TPSS predicts that Zr2TiGeO8 (Cm) (+3% biaxial strain in the (100) plane) (remark: doubtful) has a hole mass (harmonic mean over directions) of 5.879 m_e. GGA-PBEsol predicts that CsF3Mg (Pm-3m, #221) (+0.8% biaxial strain parallel to (001)) has a static dielectric constant of 7.5. r²SCAN gives CrO18Rb2W5 (Cmmm, #65) a largest spin moment on one atom of 1.980 μB. GGA-PBEsol gives HfTa2C3 (Cmcm) a density of 14.09 g/cm³, a mean distance to the nearest neighbour of 2.229 Å, a lattice constant a of 4.490 Å, a lattice constant b of 13.46 Å and a lattice constant c of 4.495 Å. CHGNet 0.3.0 (machine-learned potential) predicts that CsF6KRu (F-43m, #216) has a volume of 19.0 Å³/atom. GGA-PBEsol gives a sheet of Pt3Se4Te2 a density of states within about 0.2 eV of the Fermi level of 0.278 states/eV per atom. r²SCAN gives ordered Hf0.5Zr0.5N (Pmmn, #59) (+2% biaxial strain in (001), no Poisson relaxation) a mean distance to the nearest neighbour of 2.273 Å, a shortest distance from Hf to its first shell of neighbours of 2.258 Å and a longest distance from Hf to its first shell of neighbours of 2.296 Å. GFN1-xTB (tight binding) predicts that Al2As2GaP (Cm, #8) has a volume of 22.1 Å³/atom. GGA-PBEsol gives CSi2Sn (Pmm2, #25) (under 5 GPa) a density of states within about 0.2 eV of the Fermi level of 0.240 states/eV per atom and a mean Fermi velocity of 8.565 10⁵ m/s. AM05 predicts that ordered Ge0.5Si0.5O2 (P6_3mc, #186) has a mean electron effective mass of 0.61 m_e. LDA (VWN) predicts that AlBN2 (P-4m2, #115) (-1.2% biaxial strain parallel to (001)) (remark: doubtful) has a hole mass (harmonic mean over directions) of 0.740 m_e. GGA-PBEsol predicts that FeSb2 (Pnnm, #58) (-2.25% biaxial strain parallel to (010)) has a lattice constant a of 5.646 Å, a lattice constant b of 6.487 Å, a lattice constant c of 3.048 Å, a density of 8.906 g/cm³, a mean distance to the nearest neighbour of 2.516 Å and a shortest distance from Sb to its first shell of neighbours of 2.516 Å. As measured, FeSb2 (Pnnm) has a = 5.828, b = 6.533, c = 3.196 Å (300 K, synchrotron powder diffraction, on the paper's own axes). As measured, unstrained FeSb2 (seinajokite, marcasite type, Pnnm) has a density of 8.27 g/cm³. LDA gives AlAs2In2Sb (Imm2, #44) a calculated band gap of 0.00 eV. GGA-PBEsol predicts that Ca3Mg3N4 (P2/m, #10) has a volume of 15.8 Å³/atom. GGA-PBE gives AgBaCuO5Y (P4mm, #99) (+1% biaxial strain parallel to (001)) (remark: doubtful) a net magnetic moment of 0.06 μB/atom. LDA gives Zn3InGaO6 (R3m) (+1% uniaxial strain along [0001]) a hole mass (harmonic mean over directions) of 0.822 m_e. BLYP predicts that Ge2SrZn2 (I4/mmm, #139) has a volume of 22.8 Å³/atom. LDA gives 2H-CrSe2 (+2% biaxial strain in (0001), no Poisson relaxation) a calculated smallest direct gap of 0.658 eV. When CrSe2 (1H (trigonal prismatic) monolayer, P63/mmc) is measured, the band gap is 0.75 eV (monolayer, film, nanostructure, scanning tunneling spectroscopy). GGA-PBE gives Ba2O6PbSn (P4/mmm, #123) (+1.5% biaxial strain parallel to (001)) a strain normal to the (001) plane of -0.740 %. GFN1-xTB (tight binding) predicts that HfGeSi4N8 (I-4) (-4.5% biaxial strain in the (001) plane) has an energy relative to the unstrained cell of 29.47 meV/atom and a mean in-plane stress, positive in tension of -9.392 GPa. GGA-PBE predicts that wurtzite InAs (P63mc) (-1% uniaxial strain along [1-100]) has a lowest optical phonon at the zone centre (negative if imaginary) of 38.10 cm⁻¹. LDA predicts that cubic double perovskite AlO6SbSr2 has a volume of 11.5 Å³/atom. GGA-PBE gives an ultrathin sheet of Bi2Se2Te (biaxially strained in plane by -0.75%) an electron affinity of 4.80 eV. r2SCAN+rVV10 predicts that Bi2Ga3InN6 (P31m, #157) has a density of states within about 0.4 eV of the Fermi level of 0.056 states/eV per atom.